{"compound": "rhombohedral Li2NbOsS6", "space_group": "R-3", "system": "8 GPa", "method": "DFT (r2SCAN)", "calculated bandgap energy [eV]": 0.00}
{"compound": "Ag2In2Bi", "space_group": "P3m1", "method": "DFT (PBE)", "calculated bandgap energy [eV]": 0.00}
{"compound": "monoclinic Ba2BiTaO6", "experimental value": "Ba2BiTaO6 (R-3): band gap 3.2 eV (film, 40 nm, optical absorption)", "method": "DFT (PBEsol)", "calculated bandgap energy [eV]": 2.38}
{"compound": "trigonal Ga2InN3", "space_group": "P-3m1", "method": "DFT (LDA)", "calculated bandgap energy [eV]": 0.29}
{"compound": "monoclinic Pb2HfTiO6", "space_group": "P2_1/c", "method": "hybrid DFT (HSE06)", "calculated bandgap energy [eV]": 2.50}
{"compound": "trigonal Ge3Si5", "space_group": "P3m1", "system": "(0001) plane strained biaxially by -2%", "method": "mBJ", "calculated bandgap energy [eV]": 0.69}
{"compound": "tetragonal PdPb2", "space_group": "I4/mcm", "system": "(001) biaxial strain, ε∥ = +1%, ε⊥ = 0", "experimental value": "unstrained PdPb2 (I4/mcm): band gap 0 eV (a metal, no gap)", "method": "DFT (r2SCAN)", "calculated bandgap energy [eV]": 0.00}
{"compound": "monoclinic YTaCl8", "space_group": "P2", "method": "HSE03", "calculated bandgap energy [eV]": 2.85}
{"compound": "monoclinic Fe2CoNi", "space_group": "P2/m", "system": "(100) plane strained biaxially by -0.8%", "method": "DFT (PBE)", "calculated bandgap energy [eV]": 0.00}
{"compound": "rhombohedral CdCl2", "space_group": "R-3m", "system": "(0001) plane strained biaxially by -1%", "experimental value": "unstrained CdCl2 (R-3m): band gap 6.4 eV (single crystal, near-normal-incidence reflectance)", "method": "HSE06@PBE", "calculated bandgap energy [eV]": 4.82}
{"compound": "rhombohedral Ti2CN", "space_group": "R-3m", "method": "LDA (VWN)", "calculated bandgap energy [eV]": 0.00}
{"compound": "rhombohedral MgZnTe2", "space_group": "R3m", "method": "GW (G₀W₀@PBE)", "calculated bandgap energy [eV]": 2.42}
{"compound": "PbO", "space_group": "Fm-3m", "experimental value": "PbO (α, P4/nmm): band gap 1.96 eV (direct)", "method": "DFT (LDA)", "calculated bandgap energy [eV]": 0.00}
{"compound": "tetragonal BaTiO3", "space_group": "P4mm", "system": "8 GPa", "experimental value": "BaTiO3 (P4mm): band gap 3.2 eV (undoped)", "method": "GW (G₀W₀@PBE)", "calculated bandgap energy [eV]": 3.30}
{"compound": "trigonal HfZrSnS6", "space_group": "P3m1", "system": "(0001) plane strained biaxially by +1%", "method": "PBE+D3(BJ)", "calculated bandgap energy [eV]": 0.80}
{"compound": "monoclinic BaNaP6", "space_group": "Cm", "method": "DFT (PBE)", "calculated bandgap energy [eV]": 0.00}
{"compound": "monoclinic Mo2SSe2Te", "space_group": "P2_1/m", "method": "HSE06@PBE", "calculated bandgap energy [eV]": 1.37}
{"compound": "Janus SnSSe", "space_group": "P3m1", "experimental value": "SnSSe (alloy, P-3m1): band gap 1.59 eV (nanostructure, diffuse reflectance)", "method": "HSE06@PBE", "calculated bandgap energy [eV]": 1.40}
{"compound": "Ta4AlC3 MAX phase", "system": "(0001) plane strained biaxially by +2.4%", "experimental value": "unstrained Ta4AlC3 (β, P63/mmc): band gap 0 eV (metallic, no gap)", "method": "DFT (r2SCAN)", "calculated bandgap energy [eV]": 0.00}
{"compound": "orthorhombic BaPbAsBr", "space_group": "Pmm2", "system": "lattice parameters set to BaPbAsI values", "method": "HSE06@PBE", "calculated bandgap energy [eV]": 0.62}
{"compound": "trigonal Ga2NP", "space_group": "P3m1", "system": "(0001) plane strained biaxially by +1%", "method": "SCAN", "calculated bandgap energy [eV]": 0.00}
{"compound": "trigonal Sn2GeSeTe2", "space_group": "P3m1", "system": "(0001) plane strained biaxially by +1%", "method": "GLLB-SC", "calculated bandgap energy [eV]": 0.35}
{"compound": "rock-salt GaN", "experimental value": "GaN (wurtzite, P63mc): band gap 3.4 eV (at Γ)", "method": "HSE06@PBE", "calculated bandgap energy [eV]": 1.40}
{"compound": "Au4InBi", "space_group": "R3", "system": "-4.5% biaxial strain in the (0001) plane", "method": "DFT (PBEsol)", "calculated bandgap energy [eV]": 0.00}